DFT results

rock salt LuN / PBEsol / volume 13.0 Å3/atom [experiment: volume = 13.53 Å³/atom (diffraction)]
orthorhombic LaO3Ti, (001) in-plane biaxial strain of -0.75% / PBEsol / volume 12.0 Å3/atom [experiment: unstrained LaO3Ti (Pnma): volume = 12.52 Å³/atom (diffraction)]
Cd4Hg2S3Se3 (space group P3m1) / PBEsol / volume 26.6 Å3/atom
Al2O3 (space group R3m) / PW91 / volume 9.3 Å3/atom [experiment: Al2O3 (R-3c): volume = 8.48 Å³/atom (diffraction)]